Calculated properties

## Cs2SCl6 [Fm-3m]
DFT (r2SCAN) results
atomic volume: 30.2 Å³ per atom

## SrPbS2O8 [P-3m1]
r²SCAN+rVV10 results
E_f: -1.99 eV atom⁻¹

## SnSe [P3m1], -2.4% biaxial strain in the (0001) plane
DFT (LDA) results
remark: doubtful: it relaxed to a cell whose proportions differ from the given one's by over 8%
strain-induced change in total energy: 6.548 meV/atom
average in-plane normal stress (+ tensile, − compressive): -1.599 GPa

## ordered AlAs0.5Sb0.5 [P-4m2]
GAM results
lowest q = 0 optical phonon frequency ν_opt (minus sign if imaginary): 89.99 cm-1

## orthorhombic CuGeO3 [Pmma], +1% biaxial strain in the (001) plane
DFT (LDA) results
remark: not the ground state
maximum local spin moment: 0.000 μB

## NbTa2W3 [P2/m]
DFT (PBEsol) results
bulk resistivity at room temperature: 6.8 uOhm cm

## Zn3Al2S5Se [R3], -1.5% biaxial strain in the (0001) plane
MACE-MPA-0 (machine-learned potential) results
atomic volume: 21.5 Å³ per atom

## HgInI [F-43m]
DFT (r2SCAN) results
lowest q = 0 optical phonon frequency ν_opt (minus sign if imaginary): 35.43 cm-1

## MoRu3Si4 [R3]
DFT (PBEsol) results
atomic volume: 13.2 Å³ per atom

## fluorite-type PtIn2, +0.75% strain applied along the [110] axis
hybrid DFT (HSE06) results
near-Fermi-level density of states (DOS, window half-width ≈ 0.2 eV): 0.331 states/eV per atom
⟨v_F⟩: 13.17 10⁵ m/s
strain-induced change in total energy: 0.391 meV/atom
stress along the uniaxial loading direction (positive for tension): 0.863 GPa

## Sc2RuCu2 [I4/mmm]
PET-OMat-S (machine-learned potential) results
Hill-averaged shear modulus G_H: 51.74 GPa
Young's modulus (Voigt–Reuss–Hill average): 134.4 GPa
second-order elastic constant C11: 181.4 GPa
second-order elastic constant C12: 86.72 GPa
second-order elastic constant C13: 72.42 GPa
second-order elastic constant C33: 175.0 GPa

## Sc2AsSe [P6_3/mmc]
AM05 results
near-Fermi-level density of states (DOS, window half-width ≈ 0.2 eV): 0.497 states/eV per atom

## Fe6SnPb5 [Imm2]
DFT (PBEsol) results
compression modulus: 82 GPa

## HfTa5C6 [P-3m1]
DFT (PBEsol) results
E_f: -0.75 eV atom⁻¹

## Zr4AlC2As [P-6m2]
DFT (PBEsol) results
second-order elastic constant C33: 244.7 GPa
second-order elastic constant C44: 108.6 GPa
ν_VRH: 0.252
v_L (polycrystal): 6.488 km s⁻¹
speed of sound (shear waves, polycrystal): 3.738 km s⁻¹
Debye temperature Θ_D from the average sound velocity: 485.2 K

## Mo10AlSn [C2/m]
PET-MAD-S 1.6 (machine-learned potential) results
Hill-averaged shear modulus G_H: 72.08 GPa
Young's modulus (Voigt–Reuss–Hill average): 191.6 GPa
maximum zone-centre vibrational frequency of the computational cell: 322.9 cm-1
enthalpy of mixing ΔH_mix from the Cmmm end members Mo5Al and Mo5Sn: 2.220 meV/atom
ν_VRH: 0.329
v_L (polycrystal): 5.429 km s⁻¹

## L12 FePd3, 2.5 GPa
MACE-MPA-0 (machine-learned potential) results
atomic volume: 14.6 Å³ per atom

## InCu3O2 [R-3m], at 10 GPa
DFT (PBEsol) results
ρ_0 × λ (∥ c): 65.31 10⁻¹⁶ Ω m²

## Zr2VAl3 [R-3m], +2.4% strain applied along the [0001] axis
DFT (PBEsol) results
lowest q = 0 optical phonon frequency ν_opt (minus sign if imaginary): 131.6 cm-1

## SrSc2S2Se2 [Cccm]
DFT (r2SCAN) results
hole conductivity effective mass (directional harmonic mean): 1.466 m0
maximum zone-centre vibrational frequency of the computational cell: 381.6 cm-1

## Ag2ScF5 [Immm], 6 GPa
HSE06+BSE results
lowest direct exciton binding energy: 1.388 eV

## LaCo2As2 [Fmmm]
r²SCAN+rVV10 results
atomic volume: 17.0 Å³ per atom
measured: LaCo2As2 (I4/mmm): volume 17.21 Å³/atom (298 K, diffraction)

## Cs2Zn2SnTe4 [C2/m]
MS0 results
hole conductivity effective mass (directional harmonic mean): 0.790 m0

## Ba2Zn2SiGe [P-6m2]
hybrid DFT (HSE06) results
computed VBM–CBM gap: 0.00 eV